Calculated properties

According to PBEsol, B1 indium(III) nitride ([110] axis strained uniaxially by -3%) (remark: without LO-TO splitting) has a top optical phonon of 322 cm⁻¹. Experiment gives InN (F-43m) a highest zone-centre phonon of 457 cm⁻¹ (film, Raman scattering).
According to HSE06, AlB2-type chromium diboride (+1.5% shear deformation between [1-100] and [11-20]) (remark: without LO-TO splitting) has a top optical phonon of 942 cm⁻¹.
At the PBEsol level, orthorhombic bismuth metasilicate (space group Cmc2_1) (-1.5% (100) biaxial strain) (remark: without LO-TO splitting) shows a top optical phonon of 1013 cm⁻¹.
According to PET-OMat-S (machine-learned potential), MoCu2 (space group I4/mmm) (remark: without LO-TO splitting) has a top optical phonon of 220 cm⁻¹.
At the r2SCAN level, CsKBe2Br6 (space group Cm) (+1.5% equibiaxial strain in (100), other strain components zero) (remark: without LO-TO splitting) shows a top optical phonon of 537 cm⁻¹.
At the AM05 level, MoPt (space group Pmma) (remark: without LO-TO splitting) shows a top optical phonon of 229 cm⁻¹.
At the r2SCAN level, LaReSi2 (space group Cmcm) (remark: without LO-TO splitting) shows a top optical phonon of 416 cm⁻¹.
At the PBEsol level, LuAlTa2O8 (space group Cmmm) (remark: without LO-TO splitting) shows a top optical phonon of 818 cm⁻¹.
At the rVV10 level, Ta2WZrSe8 (space group P3m1) (remark: without LO-TO splitting) shows a top optical phonon of 272 cm⁻¹.
At the PET-OMat-S+D3(BJ) (machine-learned potential) level, AgGeP (space group R3m) (remark: without LO-TO splitting) shows a top optical phonon of 424 cm⁻¹.
According to optPBE-vdW, PbSe2 (space group I4/mcm) (remark: without LO-TO splitting) has a top optical phonon of 247 cm⁻¹.
At the r2SCAN level, bismuth oxyselenide (space group I4/mmm) (at 2.5 gigapascals) (remark: without LO-TO splitting) shows a top optical phonon of 449 cm⁻¹.
According to PET-OMat-S (machine-learned potential), TiCrRu5Ir (space group Amm2) (at 4 GPa) (remark: without LO-TO splitting) has a top optical phonon of 235 cm⁻¹.
At the PBEsol level, WMo2VC4 (space group Pmm2) (remark: without LO-TO splitting) shows a top optical phonon of 754 cm⁻¹.
At the LDA level, VMo (space group P4/nmm) (remark: without LO-TO splitting) shows a top optical phonon of 332 cm⁻¹.
According to PET-MAD-S 1.6 (machine-learned potential), InAgZn (space group P-6m2) (remark: without LO-TO splitting) has a top optical phonon of 165 cm⁻¹.